Q: What does PBEsol give for Cs2PbSnI6 (P4/m, No. 83) ((001) biaxial strain, ε = -3%)?
A: The εzz (z normal to the (001) plane) is 1.466 %.

Q: What does HSE06 give for Sc2AlN3 (P-3m1, No. 164) (+2% strain along [11-20], no Poisson relaxation)?
A: The calculated E_gap is 1.32 eV.

Q: What does PBE+D3(BJ) give for SnZrGe2Se8 (Pmm2, No. 25) (pressure: 4 GPa)?
A: The volume per atom is 21.9 Å^3/atom.

Task: estimate the PBEsol result for SrPbHf2O6 (Pmm2, No. 25) (cell parameters taken from BaPbHf2O6).
Answer: calculated minimum direct energy gap 3.306 eV

Task: estimate the PBEsol result for W2PtNi (Pmmm).
Answer: density of states within about 0.2 eV of the Fermi energy 0.798 states/eV per atom and Fermi-surface average of vF 3.557 10⁵ m/s

Task: estimate the LDA result for Ni3Sn2Sb2 (C2/m) (-3% uniaxial strain along [001]).
Answer: maximum distance from Ni to its first-shell neighbors 2.819 angstrom and average lateral strain 1.032 %

Task: estimate the PBE result for TiTaNbC3 (I4mm, No. 107) (+1% strain along [110], no Poisson relaxation).
Answer: density of states within about 0.2 eV of the Fermi energy 0.336 states/eV per atom, energy relative to the unstrained structure 2.041 meV per atom and uniaxial stress (+ tensile, − compressive) 6.157 GPa

Q: What does PBEsol give for Co3Au3Sn2 (R-3m, No. 166)?
A: The volume per atom is 16.4 Å^3/atom.

Q: What does PBE give for LiPdGa2 (Fm-3m, No. 225)?
A: The softest optical mode frequency at q = 0 (negative if unstable) is 133.7 1/cm.

Q: What does SevenNet-0+D3(BJ) (machine-learned potential) give for ordered MoS0.5Se0.5Te (P3m1, No. 156)?
A: The volume per atom is 21.5 Å^3/atom.

Q: What does PBE give for MnFe2Co (P2/m, No. 10) ((001) biaxial strain, ε = +1%)?
A: The maximum distance from Fe to its first-shell neighbors is 2.484 angstrom and the εzz (z normal to the (001) plane) is -0.765 %.

Task: estimate the PBEsol result for InBPSb (R3m, No. 160).
Answer: volume per atom 21.5 Å^3/atom

Q: What does PBEsol give for strontium nickel molybdate (Fm-3m, No. 225) ((001) biaxial strain, ε = -2%)?
A: The volumetric mass density is 6.067 g/cm3, the average distance from each atom to its closest neighbor is 2.066 angstrom, the smallest first-neighbour distance of strontium is 2.708 angstrom, the maximum distance from Sr to its first-shell neighbors is 2.760 angstrom and the εzz (z normal to the (001) plane) is 1.766 %.

Task: estimate the r2SCAN result for hcp copper.
Answer: density of states within about 0.2 eV of the Fermi energy 0.308 states/eV per atom and Fermi-surface average of vF 10.50 10⁵ m/s

In experiments on Au (Fm-3m), the volume is 16.96 Å³/atom (diffraction).
Task: estimate the r2SCAN result for Au (Fm-3m).
Answer: volume per atom 17.6 Å^3/atom

Task: estimate the PBE+D3(BJ) result for ordered VSe0.5Te1.5 (P3m1, No. 156) (cell parameters taken from Mo2SeTe3).
Answer: average distance from each atom to its closest neighbor 2.615 angstrom and mean distance between the vanadium site and the 6 closest atoms 2.634 angstrom